Calculations on Ir2PtRuSi4 [Pm] with DFT (PBEsol) yield a DOS near EF (about ±0.2 eV) of 0.256 states/eV per atom.
Calculations on ε-triiron nitride (under biaxial strain of -2% in the (11-20) plane) with DFT (PBEsol) yield a DOS near EF (about ±0.2 eV) of 0.892 states/eV per atom, a spin polarisation near the Fermi level of -32.72 %, a maximum site-projected spin moment of 1.937 μ_B and an average in-plane normal stress (+ tensile, − compressive) of -7.826 GPa. Experiment gives unstrained Fe3N (P6322) an ordered moment of 2.2 μB (powder, for Fe, 4.2 K, time-of-flight neutron diffraction).
Calculations on MnHfC [I-4m2] (lattice fixed to that of NbMnC) with DFT (PBE) yield a DOS near EF (about ±0.2 eV) of 0.811 states/eV per atom.
With DFT-LDA, we obtain for TiTaGe4 [F222] a DOS near EF (about ±0.2 eV) of 0.347 states/eV per atom.